Calculated properties

| Crystal | Space group | Case | Theory | Average volume per atom [Å3/atom] | experimental value |
|---|---|---|---|---|---|
| AlReO4 | P2/c | - | r²SCAN | 9.5 | - |
| PdSnSe | P213 | - | r²SCAN+rVV10 | 20.9 | - |
| delafossite AgInO2 | R-3m | - | r²SCAN+rVV10 | 14.6 | volume 14.63 Å³/atom (diffraction) |
| CuI | C2/m | - | HSE06+D3 | 25.0 | CuI (F-43m): volume 29.08 Å³/atom (diffraction) |
| ordered Hf0.25Zr0.75 | P-6m2 | no spin | r²SCAN | 23.3 | - |
| NaTlBr4 | I-42m | - | r²SCAN+rVV10 | 35.0 | - |
| Ba2TaNb4O9 | P4/mmm | - | r²SCAN | 13.4 | - |
| CuPH | P4/nmm | - | PBEsol | 13.1 | - |
| MgHfRh2 | Fm-3m | - | r²SCAN | 15.8 | - |
| In2NbMoS4 | P-6m2 | - | rev-vdW-DF2 | 21.0 | - |
| Mn3GeSeS3 | R3m | - | r²SCAN+rVV10 | 18.3 | - |
| CaAl2Si2-type BaCd2As2 | - | - | r²SCAN | 27.7 | - |
| Li2PtH3 | Immm | - | r²SCAN | 9.2 | - |
| GeO2 | P42/nmc | - | r²SCAN+rVV10 | 10.7 | GeO2 (P42/mnm): volume 9.26 Å³/atom (diffraction) |
| Li7N2H | P-6m2 | - | r²SCAN | 11.1 | - |
| ThAgTl | P6_3mc | - | PBEsol | 24.8 | - |
| PbGe2S4 | Ama2 | - | r²SCAN+rVV10 | 24.1 | - |
| Na5PrW4O16 | I4_1/a | - | r²SCAN | 14.8 | - |
| Ac3RuIr2Sn3 | P-62m | - | r²SCAN | 24.6 | - |
| LiPt2Bi3 | P-4m2 | - | PBE | 24.9 | - |
| ScRhPd2H2 | C2 | no spin | r²SCAN | 11.1 | - |
| CsSnF3 | Cc | - | r²SCAN+rVV10 | 21.1 | CsSnF3 (P21/c): volume 22.72 Å³/atom (296 K, diffraction) |
| Pb3Ta4O13 | R3m | - | HSE06 | 14.8 | - |
| Rb2WO2F4 | Cm | - | r²SCAN | 16.7 | - |
| NaNbS2 | P6_3/mmc | - | r²SCAN+rVV10 | 17.7 | volume 17.81 Å³/atom (diffraction) |
| Ni2PdAgN | P4/mmm | - | r²SCAN | 12.1 | - |
| Ti3Mo2Ga3H | P6_3/mcm | - | r²SCAN | 14.4 | - |
| CsCl-type TaW | - | - | r²SCAN | 16.8 | - |
| Ca3La2Ge3O12 | Ia-3d | - | r²SCAN | 14.1 | - |
| layered perovskite Na2La2Ti3O10 | - | - | r²SCAN | 12.4 | volume 12.36 Å³/atom (diffraction) |
| NaAlF4 | C2 | - | PBEsol | 13.7 | NaAlF4 (Cmcm): volume 11.84 Å³/atom (diffraction) |
| LiSbS2 | R-3m | - | PBE | 20.7 | - |